How well do first-principles methods describe diopside (CaMgSi2O6)?

Transverse speed of sound: calculated: r2SCAN 4.74 km/s; r2SCAN, from the elastic constants 4.74 km/s | measured: 4390 m/s, or 4.39 km/s (diopside, isotropic average, natural mineral); 4.71 km/s (Brillouin scattering)
Formation energy: calculated: BLYP -3.031 eV/atom; r2SCAN -3.194 eV/atom; the RPA on formation and cohesion (on r2SCAN's orbitals) -3.25 eV/atom; PBE0 -3.056 eV/atom; BEEF-vdW -2.963 eV/atom; rVV10 -3.092 eV/atom; vdW-DF2 -3.184 eV/atom; r2SCANh -3.218 eV/atom; PBEsol -3.008 eV/atom; HSE06 -3.044 eV/atom; PBE -2.914 eV/atom; MS2 -3.002 eV/atom; SevenNet-0 (machine-learned potential) -2.965 eV/atom; RPBE -2.743 eV/atom | measured: -3203.3 kJ/mol, or -3.32 eV/atom (formation enthalpy, diopside, 298.15 K)
Bulk modulus: calculated: LDA 121 GPa; PBEsol, Reuss's bound, as under hydrostatic pressure 103 GPa; PBEsol 107 GPa; PBE 97.8 GPa; SCAN 117 GPa; r2SCAN 116 GPa; HSEsol, Reuss's bound, as under hydrostatic pressure 111 GPa; r2SCAN, Reuss's bound, as under hydrostatic pressure 112 GPa; AM05, Reuss's bound, as under hydrostatic pressure 94.1 GPa; r2SCAN+rVV10 121 GPa; vdW-DF2 103 GPa; PET-MAD, Reuss's bound at 300 K, on a structure that the potential relaxed and DFT didn't 98.9 GPa; MS2 115 GPa; MS2, Reuss's bound, as under hydrostatic pressure 111 GPa | measured: 113 GPa (diopside); 116.4 GPa (diopside, 298 K, adiabatic)
Poisson's ratio: calculated: vdW-DF2 0.237; r2SCAN 0.237; LDA 0.249; optB86b-vdW 0.241; r2SCAN+D4 0.238; MS2 0.24; PBE 0.236; AM05 0.234; optB88-vdW 0.242; rVV10 0.245; PBEsol 0.242; HSE06 0.235; PBE+D3 0.241; PBE0 0.236 | measured: 0.26 (diopside)
Young's modulus: calculated: LDA 182 GPa; HSE06 172 GPa; PBE 155 GPa; LAK 190 GPa; r2SCAN+rVV10 189 GPa; MS2 179 GPa; HSE06+D3 190 GPa; PBEsol 166 GPa; PBE+D3 171 GPa; optB86b-vdW 174 GPa; SCAN 183 GPa; r2SCAN 182 GPa; PBE0 172 GPa; r2SCAN+D4 187 GPa | measured: 165 GPa (diopside, polycrystal, quasi-isotropic average); 160.3 GPa (diopside, isotropic mean value for mineral); 170 GPa (diopside, sintered bioceramic)
Shear modulus: calculated: BEEF-vdW 65.2 GPa; SCAN 73.9 GPa; PBEsol 66.8 GPa; HSE06 69.5 GPa; r2SCAN+rVV10 76 GPa; PBE 62.7 GPa; B3LYP 66.3 GPa; r2SCAN+D3 76.5 GPa; optB86b-vdW 70.1 GPa; optB88-vdW 70.3 GPa; LDA 73 GPa; vdW-DF-cx 69.4 GPa; LAK 76.5 GPa; PBE0 69.8 GPa | measured: 67 GPa (pyroxene, 300 K); 73 GPa (powder, ultrasonic interferometry); 72.7 GPa (Brillouin scattering)
Mean speed of sound: calculated: r2SCAN 5.22 km/s | measured: 4.989 km/s (measured elastic constants)
Longitudinal speed of sound: calculated: r2SCAN 8.08 km/s; r2SCAN, from the elastic constants 8.08 km/s | measured: 7.7 km/s (diopside); 8.06 km/s (clinopyroxene, polycrystal)
Highest zone-center phonon (calculated without LO-TO splitting): calculated: PBEsol 1044 cm⁻¹; r2SCAN 1069 cm⁻¹; HSE06 1073 cm⁻¹; LDA 1063 cm⁻¹ | measured: 1074 cm⁻¹ (powder, FTIR absorption peak)
Debye temperature: calculated: r2SCAN, from the elastic constants 699 K; r2SCAN 704 K | measured: 662 K (298 K, from elastic constants)